Simulation summary

compound  space group  case  expt.  method  remark  result
WMoSe3Te  C2/m, monoclinic  -  -  r2SCAN+D3(BJ)  -  formation energy per atom -0.55 eV per atom
Cd3STe2  I-4m2  (100) surface, 4.5 Å film  -  DFT-LDA  -  CBM depth below vacuum 3.89 eV
HfZrC2  P4/mmm  (110) surface, 9.3 Å film  -  GGA-PBEsol  -  work function φ 4.10 eV
hafnium tantalum carbide (HfTa3C4)  Pm-3m, cubic  neutral carbon vacancy (next to 2 Hf and 4 Ta), 32-atom cell, from the pure elements  -  r²SCAN  -  E_f 1.02 eV
LuNi2Ge2  I4/mmm  -  -  GGA-PBE  -  calculated energy band gap 0.00 eV
Ti3CN2  I4/mmm, tetragonal  -  -  PET-OMAD-S (machine-learned potential)  -  formation energy per atom -1.66 eV per atom
zirconium platinum germanide (ZrPtGe2)  Pmn21, orthorhombic  (100) facet, 4.1 Å film  -  MS2  doubtful  work function φ 4.53 eV
Sn2SeS3  P-3m1, trigonal  neutral antisite selenium on the tin sublattice (next to 4 S and 2 Se), 36-atom cell, from the pure elements  -  r2SCAN+D3(BJ)  -  E_f 2.38 eV
cubic CdF2(110) surface  -  9.4 Å film  -  DFT-LDA  -  E_surf 0.76 J/m^2
InGaNAs(11-20) surface  P3m1, trigonal  7.4 Å film  -  DFT-LDA  doubtful: it includes the strain energy of another functional's geometry  E_surf 0.18 J/m^2
Ru-Co-Ni-Al compound RuCoNiAl6  P3m1, trigonal  (11-20) facet, 8.1 Å film  -  GGA-PBEsol  doubtful  DOS within ~0.2 eV of EF 0.495 states/eV per atom
indium gallium nitride (In3GaN4)  Pm, monoclinic  magnesium-for-gallium substitution, 1 in 4  -  PET-OMat-S (machine-learned potential)  -  substitution energy -0.05 eV
Co-Ag compound CoAg  P-6m2, hexagonal  (11-20) facet, 8.1 Å film  -  RPBE  doubtful: it includes the strain energy of another functional's geometry  E_surf 0.70 J/m^2
InSc2N3  Immm  (010) surface, 4.5 Å film  -  GGA-PBEsol  -  IP 4.17 eV
Ga2SeS  R3m, rhombohedral  2D slab, 1 layer  -  PBE+D3(BJ)  -  cleaving energy 0.30 J/m^2
Mo-Al compound MoAl5  P6322, hexagonal  -  volume = 15.43 Å³/atom (diffraction)  r²SCAN  -  volume per atom 15.1 Å³/atom
WGeSi  -  film with its surfaces parallel to the (010) planes, about 8 Å thick ({001} on the underlying tetragonal axes), with C for the outermost Ge  -  GGA-PBE  -  work function φ 4.73 eV
L11 NiCu(11-20) surface  -  4.9 Å film  -  GGA-PBEsol  -  net magnetization 0.18 μB per atom
strontium calcium titanium oxide (SrCaTi2O6)  I-42m, tetragonal  (100) facet, 10.8 Å film  -  PET-MAD-S 1.6 (machine-learned potential)  -  E_surf 1.13 J/m^2
hafnium tungsten aluminum carbide (HfW3Al2C2)  P3m1, trigonal  neutral antisite tungsten on the hafnium sublattice, 32-atom cell  -  DFT-LDA  -  DOS within ~0.4 eV of EF 0.456 states/eV per atom
Fe-Co-Ni compound Fe2CoNi  P4/mmm, tetragonal  (110) facet, 8.2 Å film  -  GGA-PBE  -  DOS within ~0.2 eV of EF 0.770 states/eV per atom; near-EF spin polarization -64.65 %; largest local magnetic moment (spin contribution) 2.924 Bohr magnetons
Fe-Pt-Pd compound Fe2PtPd  Pmmm, orthorhombic  (110) facet, 8.7 Å film  -  GGA-PBEsol  -  DOS within ~0.2 eV of EF 0.892 states/eV per atom; near-EF spin polarization -60.50 %; largest local magnetic moment (spin contribution) 3.066 Bohr magnetons
Sc6B2TlSn  Fm-3m  -  -  r²SCAN  doubtful: differences from other cells or methods may come from unequal k-meshes, smearings or other settings  highest zone-center phonon frequency of the computed cell 552.8 1/cm
TaSiC2(11-20) surface  P63mc, hexagonal  6.4 Å film  -  GGA-PBE  -  ⟨dNN⟩ 1.894 Å; film thickness measured between the outermost atomic centers 4.954 Å; shortest interatomic distance d_min 1.806 Å
α-PbO  -  2D slab, 1 layer  -  r2SCAN+rVV10  -  IP 4.83 eV
tantalum oxide (Ta2O5)  Cmmm, orthorhombic  (010) facet, 6.5 Å film  -  GGA-PBEsol  -  IP 5.65 eV
Sc3BIn  R-3m, rhombohedral  -  -  r²SCAN  -  a 6.631 Å; lattice constant c 8.111 Å; mass per unit volume 4.201 g/cc; ⟨dNN⟩ 2.537 Å; mean interatomic distance between indium and its 12 nearest neighbouring atoms 3.314 Å
TiSnS2Te2  P3m1, trigonal  bismuth-for-tin substitution, 1 in 4  -  PBE+D3(BJ)  -  DOS within ~0.4 eV of EF 0.485 states/eV per atom
rhombohedral SbI3  R-3  sheet, 2 layers  -  DFT-LDA  -  cleaving energy 0.15 J/m^2
Pt-Ga-Sn compound Pt6GaSn  P4/mmm, tetragonal  -  -  optB88-vdW  -  DOS within ~0.4 eV of EF 0.454 states/eV per atom
Ag-Li-Ga compound Ag3Li3Ga2  P-6m2, hexagonal  neutral gallium vacancy (site 1 of 2), 24-atom cell  -  GGA-PBEsol  -  average outward relaxation of the first-neighbor shell around the defect -0.021 Å; max. displacement of host atoms 0.078 Å
LuBi2O4Cl  P4/mmm  -  -  DFT-LDA  -  calculated largest Eg near the Fermi energy 1.340 eV; calculated E_LUMO − E_HOMO 1.340 eV